## BaSrLi (I4mm)
PET-MAD-S 1.6 (machine-learned potential) results
formation energy from the elements: 0.0 eV/atom

## Cu3Au-type Ir3Hf
optB88-vdW results
atomic volume: 16 A^3/atom
expt.: volume = 15.13 Å³/atom (diffraction)

## SrSbPO6 (P312, No. 149), at the lattice parameters of SrSbAsO6
optPBE-vdW results
calculated VBM–CBM gap: 2.5 eV

## MoTaNb2 (Pmmm, No. 47), at the lattice parameters of Nb2WMo
PBEsol results
remark: without LO-TO splitting
highest-frequency Γ mode without LO–TO splitting: 254 cm⁻¹

## Zn5In (P4/mmm, No. 123)
PBEsol results
remark: without LO-TO splitting
highest-frequency Γ mode without LO–TO splitting: 169 cm⁻¹

## ordered PbS0.5Se0.5 (I4_1/amd, No. 141), under 2 GPa
r²SCAN results
remark: without LO-TO splitting
highest-frequency Γ mode without LO–TO splitting: 186 cm⁻¹

## AgScS2 (C2, No. 5)
rVV10 results
calculated minimum direct band gap: 1.715 eV

## ordered Li3Sb0.25As0.75 (Pm-3m, No. 221)
PET-OMat-S+D3(BJ) (machine-learned potential) results
remark: doubtful
orientation-averaged phonon thermal conductivity at room temperature: 2.861 W m-1 K-1
average κ_L at room temperature (isotopically pure): 2.881 W m-1 K-1